DFT results

## Ba2CaPd3Bi4 in P-4m2, neutral Bi vacancy (site 3 of 3), 30-atom cell
r2SCAN meta-GGA results
density of states within about 0.4 eV of the Fermi energy: 0.462 states/eV per atom

## Pd12Bi11AsSb4 in P1, No. 1
optB88-vdW results
density of states within about 0.4 eV of the Fermi energy: 0.473 states/eV per atom

## ScAgTe2O8 (010) in Cmmm, No. 65, 10.7 Å thick film
HSE03 results
calculated band-gap energy: 0.89 eV

## Ba2Pt6SiAs (11-20) in R-3m, No. 166, 6.7 Å thick film
HISS results
calculated band-gap energy: 0.00 eV

## BeSn2ZnTe4 in P-1, No. 2
DFT (PBEsol) results
cell volume per atom: 25.4 Å^3/atom

## AgTlO2 in R-3m, Au substituting for Ag, 25% Au
AM05 results
density of states within about 0.4 eV of the Fermi energy: 0.298 states/eV per atom

## MgVO3 in Cmcm, (110) surface, 4.7 Å film
DFT (PBEsol) results
net spin moment: 0.20 Bohr magnetons per atom

## Ti3Ta4NbC4 in P3m1, Hf substituting for Nb, 1 in 4
MACE-MPA-0 (machine-learned potential) results
substitutional energy: -0.20 eV

## RbCaSb, film with its surfaces parallel to the (100) planes, approx. thickness 11 Å, Ba instead of the outermost Ca
HSE06 hybrid DFT results
valence band maximum below the vacuum level: 2.67 eV

## Mg2Sc6N in Fm-3m, No. 225, neutral scandium self-interstitial, supercell of 36 atoms
MS-B86bl results
density of states within about 0.4 eV of the Fermi energy: 1.031 states/eV per atom

## Cs2AgCuBr3Cl3 in Fmm2, No. 42
DFT-LDA results
remark: doubtful: it includes the strain energy of another functional's geometry
E_f: -1.26 eV atom⁻¹

## Ti2VGe6 in C222, (001) surface, 6.7 Å film
HSE06 hybrid DFT results
calculated band-gap energy: 0.00 eV

## MoIr3 in P6_3/mmc, No. 194, cobalt substituting for molybdenum, doped with 16.7% cobalt
SOGGA11 results
density of states within about 0.4 eV of the Fermi energy: 0.705 states/eV per atom
spin polarization around the Fermi energy: -9.42 %
net spin magnetisation per cell: 3.055 μ_B
highest spin moment of any atom: 1.975 μ_B

## VNICl3, sulfur substituting for chlorine (site 3 of 3) in a sheet, doped with 16.7% sulfur
PBEsol+U results
remark: doubtful
net spin magnetisation per cell: 0.494 μ_B
highest spin moment of any atom: 0.122 μ_B

## reidite (zirconium silicate) in I4_1/a, No. 88
r2SCAN meta-GGA results
calculated largest eigenvalue gap in the neighborhood of the Fermi level: 4.736 eV
calculated E_LUMO − E_HOMO: 4.736 eV
experimental value: ZrSiO4 (I41/amd): band gap = 7.1 eV (estimate from synchrotron-excited luminescence spectra)

## Hf2MnB2 (101) in P4/mbm, No. 127, 8.7 Å thick film
r2SCAN meta-GGA results
remark: doubtful
surface energy per unit area: 3.01 J m-2

## YWN3 in Ama2, No. 40
PET-OMat-S+D3(BJ) (machine-learned potential) results
E_f: -1.11 eV atom⁻¹

## ordered Mg0.5Zn0.5O (100) in Pna2_1, No. 33, 5.7 Å thick film
DFT (PBEsol) results
valence band maximum below the vacuum level: 5.74 eV

## lapieite (CuNiSbS3), (001)-oriented surface, 12.1 Å thick film
r2SCAN+rVV10 results
valence band maximum below the vacuum level: 5.15 eV

## Cs2KTiF6 in Fm-3m, No. 225, neutral copper interstitial, supercell of 30 atoms
HISS results
net spin magnetisation per cell: 2 μ_B
highest spin moment of any atom: 0.771 μ_B

## La2NBi, (100) film, about 7 Å thick, with In for the outermost La
HISS results
WF: 3.72 eV

## Ga3AlP3Sb in R3m, No. 160
r2SCAN meta-GGA results
lattice parameter along the a axis: 3.978 Å
c-axis length: 39.09 Å

## bcc vanadium, platinum at a substitutional site, doped with 12.5% platinum
DFT-LDA results
density of states within about 0.4 eV of the Fermi energy: 1.048 states/eV per atom

## TiPtCu2 in P2_1/m, No. 11
HSE12s results
calculated band-gap energy: 0.00 eV

## zircon-type lutetium orthovanadate
HSE06 hybrid DFT results
cell volume per atom: 12.8 Å^3/atom
experimental value: volume = 12.80 Å³/atom (298 K, diffraction)

## C15 TiCo2, arsenic substituting for cobalt, site fraction 1/16
r2SCAN meta-GGA results
density of states within about 0.4 eV of the Fermi energy: 1.268 states/eV per atom

## Al3P2Sb (100) in Imm2, No. 44, 12.1 Å thick film
r2SCAN+D4 results
E_vac − E_CBM: 4.30 eV

## La10Sn4O3 in I4/mmm, No. 139
r2SCAN meta-GGA results
density of states within about 0.4 eV of the Fermi energy: 0.843 states/eV per atom

## TaNbAs2 in Pc
r2SCAN meta-GGA results
density: 10.07 g/cc
nearest-neighbor distance averaged over all atoms: 2.615 Å
lattice parameter along the a axis: 4.880 Å
lattice parameter b: 4.880 Å
c-axis length: 6.353 Å
lattice parameter β (conventional cell): 112.6 degrees

## Mo4GaSe8 in F-43m, No. 216, iron substituting for gallium, site fraction 1/4
DFT (PBEsol) results
density of states within about 0.4 eV of the Fermi energy: 0.583 states/eV per atom
spin polarization around the Fermi energy: 1.03 %
net spin magnetisation per cell: 1.201 μ_B
highest spin moment of any atom: 3.164 μ_B

## Sr3PdP4 (010) in Immm, No. 71, 13.6 Å thick film
DFT (PBEsol) results
surface energy per unit area: 0.96 J m-2

## ordered W0.5Mo0.5Pt in Pm, No. 6, tantalum substituting for molybdenum (next to 2 Mo, 8 Pt and 2 W), site fraction 1/8
HSE06 hybrid DFT results
substitutional energy: -0.80 eV